DFT results

## B2 RuHf in Pm-3m, No. 221, on the r2SCAN structure
RPA results
E_form: -0.84 eV atom⁻¹
lab value: formation enthalpy -183.6 kJ/mol, or -0.9514 eV/atom (calorimetry)

## Heusler SnHfRu2 in Fm-3m, No. 225
r²SCAN+rVV10, corrected for spin-orbit coupling results
E_form: -0.71 eV atom⁻¹

## Au2Lu in I4/mmm, No. 139
DFT-PBE results
E_form: -0.86 eV atom⁻¹

## monoammonium arsenate (NH6AsO4) in I-42d, No. 122
vdW-DF3-opt2 results
E_form: -0.94 eV atom⁻¹
lab value: formation enthalpy -251.47 kcal/mol (298 K)

## cubic caesium lead chloride
r²SCAN+rVV10 results
E_form: -1.81 eV atom⁻¹

## B4C in Cm, on the r2SCAN structure
RPA results
E_form: -0.14 eV atom⁻¹
lab value: B4C (R-3m): formation enthalpy -71.1 kJ/mol (298.15 K)

## KBOC (K3B6O10Cl) in R3m, No. 160
DFT-r2SCAN results
E_form: -2.55 eV atom⁻¹

## livingstonite (HgSb4S8)
r²SCAN+D4 results
E_form: -0.29 eV atom⁻¹

## η-AuSn4 in Ccce
PBE0 results
E_form: 0.01 eV atom⁻¹
lab value: AuSn4 (η, Aea2): formation enthalpy -38.7 kJ/mol, or -0.0802 eV/atom (273 K)

## Hf3Si2 in P4/mbm, No. 127
rev-vdW-DF2 results
E_form: -0.79 eV atom⁻¹

## covellite CuS in P63/mmc
r²SCAN0 results
E_form: -0.31 eV atom⁻¹
lab value: formation enthalpy -53 kJ/mol (hexagonal)

## Tl4PbTe3 in I4/mcm
r²SCAN+D3 results
E_form: -0.40 eV atom⁻¹

## PbBrF in P4/nmm
r²SCAN0 results
E_form: -1.89 eV atom⁻¹

## tungsten tetraboride (WB4) in P63/mmc, No. 194
PBE0 results
E_form: -0.24 eV atom⁻¹

## rutile NiF2 in P42/mnm
BLYP results
E_form: -1.86 eV atom⁻¹
lab value: formation enthalpy -652 kJ/mol, or -2.25 eV/atom (rutile)

## GaPd in P213, No. 198
BEEF-vdW, with its ensemble's spread results
E_form: -0.61 eV atom⁻¹
lab value: formation enthalpy -143.2 kJ/mol (powder, direct synthesis calorimetry)

## cubic Laves phase Cr2Zr
MS2 results
E_form: 0.14 eV atom⁻¹

## zinc-blende indium monophosphide
rVV10 results
E_form: -0.21 eV atom⁻¹
lab value: formation enthalpy -88.7 kJ/mol (298 K)

## LiF in Fm-3m
r²SCAN0 results
E_form: -3.25 eV atom⁻¹
lab value: formation enthalpy -616 kJ/mol (298 K)

## Bi6Cu3S10I in Pnma
DFT-PBEsol results
E_form: -0.35 eV atom⁻¹

## cubic cadmium(II) sulfide in F-43m, No. 216
HSEsol results
E_form: -0.76 eV atom⁻¹
lab value: formation enthalpy -148 kJ/mol (give or take 0.022, at 298 K, by oxide melt solution calorimetry)

## cristobalite-type boron orthophosphate
r²SCANh results
E_form: -2.51 eV atom⁻¹

## calcium boride (CaB6) in Pm-3m, No. 221
r²SCAN+rVV10 results
E_form: -0.47 eV atom⁻¹
lab value: formation enthalpy -28.6 kcal/mol (298 K)

## MnP-type iridium monosilicide in Pnma, No. 62
optB86b-vdW results
E_form: -0.65 eV atom⁻¹
lab value: formation enthalpy -133.89 kJ/mol